Formula & Space group & Case & Method & Remark & Result & measured \\
\hline
AgSnGaF6 (silver tin gallium fluoride) & P312, #149 & -3% biaxial strain in the (11-20) plane & GGA-PBEsol & without LO-TO splitting & top optical phonon 496 cm⁻¹ & - \\
SrNb2O6 & C2/m & - & r²SCAN & - & static permittivity 14.6 & SrNb2O6 (P21/c): static permittivity = 28 (polycrystal, 92% dense, 295 K, dielectric spectroscopy) \\
BSe & P-3m1, #164 & - & r2SCAN+rVV10 & - & density 4.524 g/cm³; mean distance to the nearest neighbour 1.888 Å; lattice constant a 3.258 Å; lattice constant c 7.169 Å; shortest distance from B to another atom 1.682 Å & - \\
LiAgTaNbO6 & R3 & - & DFT-LDA & - & mean electron mass 1.16 electron masses & - \\